Calculated properties

1. (10-10)-oriented hexagonal SSe2Zn3 surface (space group P63mc), film thickness 10.3 Å: HSEsol calculated Eg (direct) 2.706 eV
2. (101)-oriented tetragonal SiTa2 surface (space group I4/mcm), film thickness 5.9 Å: PBE average nearest-neighbor distance 2.575 Å, extent of the slab's atomic coordinates along the surface normal 4.230 Å, minimum distance between any two atoms 2.514 Å
3. HfSnGe4Si2O16 (space group C2/m): MACE-MPA-0 (machine-learned potential) polycrystalline transverse sound velocity 4.502 km/s, Debye temperature from elastic wave velocities 691.8 K
4. In2Al2P2SbAs (space group Pm): SCAN (remark: doubtful: it includes the strain energy of another functional's geometry) alloy formation enthalpy from the Pm parent compounds InAlPAs and InAlPSb -4.504 meV/atom
5. hexagonal Mn3Sn (space group P63/mmc): PBEsol magnetic moment 1.2 μB/atom
6. (111)-oriented L12 In3Y surface, film thickness 7.9 Å: PBE work function φ 3.9 eV
7. monoclinic Hf4SSe6Te (space group Pm), P_Se center (site 4 of 6), 1 of 12 replaced: PBE+D3(BJ) a-axis lattice constant 6.421 Å, length of lattice vector b 3.704 Å, unit cell dimension c 12.18 Å, mean distance between the dopant and its 3 nearest neighbours 2.543 Å, change in cell volume per atom -1.732 %
8. (110)-oriented chalcopyrite CuGaTe2 surface, film thickness 6.5 Å: PBE VBM depth below vacuum 4.9 eV
9. tetragonal AsFeLi (space group P4/nmm), V_As^0 center, 24-atom supercell, referenced to the pure elements: PET-OMat-S (machine-learned potential) energy of formation 2.6 eV
10. LuInO3 (space group R-3), (0001) surface, 9.8 Å film: r2SCAN+D3(BJ) calculated bandgap energy 2.6 eV
11. In4GaP3As2 (space group Cm), neutral Ga-on-P antisite (site 2 of 3), 30-atom cell, from the pure elements: r2SCAN (remark: doubtful: it includes the strain energy of another functional's geometry) energy of formation 2.4 eV
12. AlGaB4N6 (space group Pm), neutral N vacancy (site 3 of 6), 24-atom cell, from the pure elements: LDA (remark: doubtful: it includes the strain energy of another functional's geometry) energy of formation 2.8 eV
13. trigonal Al6As5Sb (space group P3m1), Te_As center (site 2 of 5), 1 of 20 replaced: MACE-MPA-0 (machine-learned potential) ΔE_sub 0.4 eV
14. Mg3HgZn4S8 (space group R3m): PET-OMAD-S (machine-learned potential) C44 18.90 GPa, highest Γ-point phonon frequency of the simulation cell 365.7 cm⁻¹, alloy formation enthalpy from the R3m parent compounds HgZnS2 and MgZnS2 -0.607 meV/atom, νH 0.341, speed of sound (longitudinal, polycrystalline) 4.957 km/s, polycrystalline transverse sound velocity 2.436 km/s
15. La3Al11 (space group Immm), Hf substituting for La (site 1 of 2), 16.7% Hf: r2SCAN DOS within ~0.4 eV of EF 0.373 states/eV per atom
16. CsCl-type DyMg: PBEsol cell volume per atom 27 Å³ per atom [experimental value: volume 27.13 Å³/atom (diffraction)]
17. trigonal MoS8TaW2 (space group P3m1), V_W^0 center (site 2 of 2), supercell of 36 atoms: optB88-vdW DOS within ~0.4 eV of EF 0.222 states/eV per atom
18. CoPdSi2 (space group P21), (001) surface, 9.2 Å film: revPBE DOS within ~0.2 eV of EF 0.568 states/eV per atom
19. galena (PbS), As_S center, 1 of 16 replaced: r2SCAN ΔE_sub 1.6 eV
20. cubic O3SnSr: rigid-ion Morse (force field) cell volume per atom 13 Å³ per atom [experimental value: O3SnSr (Pnma): volume 13.07 Å³/atom (diffraction)]
21. orthorhombic S3Sb4Se3 (space group Pmn21): PBE+D3(BJ) directionally averaged hole effective mass (harmonic mean) 0.864 m₀
22. In4TeSe2S (space group P3m1), Al substituting for In (site 1 of 4), 1 in 16: SevenNet-0+D3(BJ) (machine-learned potential) ΔE_sub -0.3 eV
23. Fe6Co6PtNi (space group P4mm), Ru substituting for Co (site 4 of 6), 8.33% Ru: r2SCAN DOS within ~0.4 eV of EF 0.587 states/eV per atom, spin polarisation in the vicinity of the Fermi level -44.08 %, total spin moment ms of the cell 59.64 Bohr magnetons, maximum site-projected spin moment 3.113 Bohr magnetons
24. (110)-oriented fcc Cu surface, film thickness 7.6 Å: PBEsol average nearest-neighbor distance 2.467 Å, extent of the slab's atomic coordinates along the surface normal 6.160 Å, minimum distance between any two atoms 2.466 Å
25. (110)-oriented cubic FHfN surface (space group F-43m), film thickness 5.4 Å: HSE06@PBE calculated Eg (direct) 4.112 eV
26. Sb2Te3 (space group R-3m), sheet, 3 layers: r2SCAN+D4 electron affinity (EA) 4.3 eV
27. LiZnP (space group F-43m): PBE static εr 16 [experimental value: static permittivity 9.6 (zincblende)]
28. rhombohedral BiSbSe4Sn (space group R3m), V_Sn^0 center, 28-atom supercell, referenced to the pure elements: LDA energy of formation 1.8 eV
29. (0001)-oriented hcp Co surface (space group P63/mmc), film thickness 14.1 Å: WC (remark: doubtful: it includes the strain energy of another functional's geometry) surface energy per unit area 2.5 J m⁻² [experimental value: Co (β (HCP), P63/mmc): mean surface energy 2.1 J/m²]
30. trigonal GePd6Si2 (space group P3): LDA DOS within ~0.4 eV of EF 0.211 states/eV per atom
31. rhombohedral BiS2Tl (space group R-3m), Bi_Tl^0 center, biaxially strained by +1.5% in the (0001) plane, cell of 28 atoms: RPBE total spin moment ms of the cell 0.000 Bohr magnetons, maximum site-projected spin moment 0.000 Bohr magnetons
32. MoNbS2Se2 (space group P-6m2), neutral Se-on-S antisite, 24-atom cell: PBE+D3(BJ) DOS within ~0.4 eV of EF 0.395 states/eV per atom